DFT results

With diffusion Monte Carlo on cohesion (with LDA's fixed nodes), we obtain for trigonal SrMg$_2$Sb$_2$ (space group P-3m1, no. 164) a DMC atomization energy per atom of 2.89 eV atom⁻¹.

With diffusion Monte Carlo on cohesion (with LDA's fixed nodes), we obtain for MgAl2O4 spinel (space group Fd-3m) a DMC atomization energy per atom of 6.09 eV atom⁻¹. Experimentally, it has a cohesive energy of 6.101 eV per atom.

With diffusion Monte Carlo on cohesion (with LDA's fixed nodes), we obtain for zinc-blende GeSi (space group F-43m) a DMC atomization energy per atom of 4.14 eV atom⁻¹.

With diffusion Monte Carlo on cohesion (with LDA's fixed nodes), we obtain for tetragonal SrCaS$_2$ (space group I4$_1$/amd, no. 141) a DMC atomization energy per atom of 4.80 eV atom⁻¹.

Calculations on fluorite CdF2 (space group Fm-3m) with diffusion Monte Carlo on cohesion (with LDA's fixed nodes) yield a DMC atomization energy per atom of 3.45 eV atom⁻¹. When it is measured, the cohesive energy is 3.32 eV per atom (heats of formation).

With diffusion Monte Carlo on cohesion (with LDA's fixed nodes), we obtain for cubic lithium aluminum nitride (space group Ia-3, no. 206) a DMC atomization energy per atom of 4.01 eV atom⁻¹.

With diffusion Monte Carlo on cohesion (with LDA's fixed nodes), we obtain for monoclinic Zr(HPO$_4$)F$_2$ (space group P2, no. 3) a DMC atomization energy per atom of 5.62 eV atom⁻¹.

With diffusion Monte Carlo on cohesion (with LDA's fixed nodes), we obtain for monoclinic SiPN$_3$ (space group Cc, no. 9) a DMC atomization energy per atom of 5.32 eV atom⁻¹.

Calculations on monoclinic LiAlB$_4$C$_4$ (space group P2$_1$/c, no. 14) with diffusion Monte Carlo on cohesion (with LDA's fixed nodes) yield a DMC atomization energy per atom of 6.13 eV atom⁻¹.

With diffusion Monte Carlo on cohesion (with LDA's fixed nodes), we obtain for rock-salt barium sulphide (space group Fm-3m, no. 225) a DMC atomization energy per atom of 4.89 eV atom⁻¹. In experiments on it, the cohesive energy is 218 kcal/mol.

With diffusion Monte Carlo on cohesion (with LDA's fixed nodes), we obtain for ScMgCF (space group P63mc) a DMC atomization energy per atom of 5.06 eV atom⁻¹.

Calculations on Y2SnSe4 (space group R-3m) with diffusion Monte Carlo on cohesion (with LDA's fixed nodes) yield a DMC atomization energy per atom of 4.85 eV atom⁻¹.

With diffusion Monte Carlo on cohesion (with LDA's fixed nodes), we obtain for cubic Li$_6$MgI$_8$ (space group Fm-3m, no. 225) a DMC atomization energy per atom of 2.86 eV atom⁻¹.

With diffusion Monte Carlo on cohesion (with LDA's fixed nodes), we obtain for BeSO4 (space group I-4) a DMC atomization energy per atom of 4.88 eV atom⁻¹.

With diffusion Monte Carlo on cohesion (with LDA's fixed nodes), we obtain for CsAl2I7 (space group Pnma) a DMC atomization energy per atom of 2.78 eV atom⁻¹.

With diffusion Monte Carlo on cohesion (with LDA's fixed nodes), we obtain for monoclinic Al$_4$(P$_2$S$_6$)$_3$ (space group C2, no. 5) a DMC atomization energy per atom of 3.73 eV atom⁻¹.

Calculations on rhombohedral LiBe$_4$P$_3$ (space group R-3m, no. 166) with diffusion Monte Carlo on cohesion (with LDA's fixed nodes) yield a DMC atomization energy per atom of 3.57 eV atom⁻¹.

Calculations on triclinic B$_{46}$C$_{13}$ (space group P1, no. 1) with diffusion Monte Carlo on cohesion (with LDA's fixed nodes) yield a DMC atomization energy per atom of 6.50 eV atom⁻¹.

Calculations on tetragonal calcium fluoride (space group P4$_2$/mnm, no. 136) with diffusion Monte Carlo on cohesion (with LDA's fixed nodes) yield a DMC atomization energy per atom of 5.38 eV atom⁻¹. In the lab, CaF2 (Fm-3m) shows a cohesive energy of 1548 kJ/mol (enthalpy of atomization).

Calculations on zinc-blende beryllium telluride with diffusion Monte Carlo on cohesion (with LDA's fixed nodes) yield a DMC atomization energy per atom of 3.43 eV atom⁻¹. In experiments on it, the cohesive energy is 661 kJ/mol (heats of formation).

Calculations on orthorhombic TeSeO$_4$ (space group Ima2, no. 46) with diffusion Monte Carlo on cohesion (with LDA's fixed nodes) yield a DMC atomization energy per atom of 3.44 eV atom⁻¹.

Calculations on Sc2(CN2)3 (space group R-3c) with diffusion Monte Carlo on cohesion (with LDA's fixed nodes) yield a DMC atomization energy per atom of 6.27 eV atom⁻¹.

With diffusion Monte Carlo on cohesion (with LDA's fixed nodes), we obtain for hexagonal monocalcium aluminate (space group P6$_3$, no. 173) a DMC atomization energy per atom of 6.21 eV atom⁻¹.

With diffusion Monte Carlo on cohesion (with LDA's fixed nodes), we obtain for rhombohedral magnesium cyanamide (space group R-3m, no. 166) a DMC atomization energy per atom of 5.39 eV atom⁻¹.

With diffusion Monte Carlo on cohesion (with LDA's fixed nodes), we obtain for wurtzite boron phosphide a DMC atomization energy per atom of 5.19 eV atom⁻¹. Experiment gives BP (F-43m) a cohesive energy of 5.14 eV per atom (with the zero-point energy taken out).

With diffusion Monte Carlo on cohesion (with LDA's fixed nodes), we obtain for wurtzite BeO (space group P63mc) a DMC atomization energy per atom of 6.11 eV atom⁻¹. In experiments on it, the cohesive energy is 6.07 eV per atom (atomization enthalpy at 298 K, from measured heats, thermochemical cycle).

With diffusion Monte Carlo on cohesion (with LDA's fixed nodes), we obtain for monoclinic zirconium dioxide (space group P2$_1$/c, no. 14) a DMC atomization energy per atom of 7.67 eV atom⁻¹. Measurements on it find a cohesive energy of 7.59 eV per atom (atomization enthalpy at 298 K, from measured heats, thermochemical cycle).

Calculations on tetragonal Ca$_5$Te$_4$Se (space group I4/m, no. 87) with diffusion Monte Carlo on cohesion (with LDA's fixed nodes) yield a DMC atomization energy per atom of 4.13 eV atom⁻¹.

With diffusion Monte Carlo on cohesion (with LDA's fixed nodes), we obtain for NaAsN2 (space group I-42d) a DMC atomization energy per atom of 3.59 eV atom⁻¹.

With diffusion Monte Carlo on cohesion (with LDA's fixed nodes), we obtain for orthorhombic lithium carbide (space group Immm, no. 71) a DMC atomization energy per atom of 4.72 eV atom⁻¹.

Calculations on cubic Ba$_2$SrWO$_6$ (space group Fm-3m, no. 225) with diffusion Monte Carlo on cohesion (with LDA's fixed nodes) yield a DMC atomization energy per atom of 5.91 eV atom⁻¹.

Calculations on hexagonal Be$_{19}$N$_{12}$S (space group P6$_3$/mmc, no. 194) with diffusion Monte Carlo on cohesion (with LDA's fixed nodes) yield a DMC atomization energy per atom of 4.92 eV atom⁻¹.